We ran r2SCAN+rVV10 on FeBrCl (P63mc) and found that its net spin moment is 0.0 μB per atom.
We ran r²SCAN on Ti4N5 (C2/m) and found that its net spin moment is 0.0 μB per atom.
When CrMnF4 (No. 140) is calculated with r²SCAN, the formation energy is -2.8 eV per atom.
We ran r²SCAN on GaAgLu (No. 189) and found that its bulk modulus B is 90 GPa.
When Ag2GeS3 (No. 36) is calculated with QSGW with the vertex, the fundamental gap from vertex-corrected quasiparticle self-consistent GW is 1.98 eV and the vertex-corrected QSGW direct band gap is 2.11 eV. When Ag2GeS3 (Cmc21) is measured, the optical gap is 2.04 eV (extrapolated as for an indirect gap, at an unstated temperature, by diffuse reflectance, on a polycrystalline sample) and the smallest direct gap is 2.13 eV (powder, UV-vis diffuse reflectance).
When ZrNi2ZnBi2 (P-4m2) is calculated with r²SCAN, the mass density is 9.76 g/cc, the cohesive energy (E_coh) is 3.76 eV per atom and the density of states at the Fermi energy is 0.18 per eV per atom.
We ran GGA-PBEsol on Cs2Cr3ThO12 (R3) and found that its calculated smallest valence-to-conduction band separation at the same k-point is 2.78 eV.
We ran r2SCANh on HgSO4 (C2) and found that its calculated smallest valence-to-conduction band separation at the same k-point is 4.72 eV and its mass density is 5.29 g/cc. As measured, HgSO4 (Pmn21) has a density of 6.47 g/cm³.
We ran r2SCAN+U on FeCaSi2O6 hedenbergite and found that its formation energy is -2.9 eV per atom. Experiment gives FeCaSi2O6 (C2/c) a formation enthalpy of -2839.9 kJ/mol (hedenbergite, 298.15 K).
We ran r²SCAN on Y2Te3 (No. 63) and found that its formation energy is -1.6 eV per atom.
When In2Te4O11 (C2/c) (no spin) is calculated with r²SCAN, the V/N is 14 Å^3/atom.
When Mn2AsBr (No. 164) is calculated with r2SCAN+U+rVV10, the mass density is 4.85 g/cc.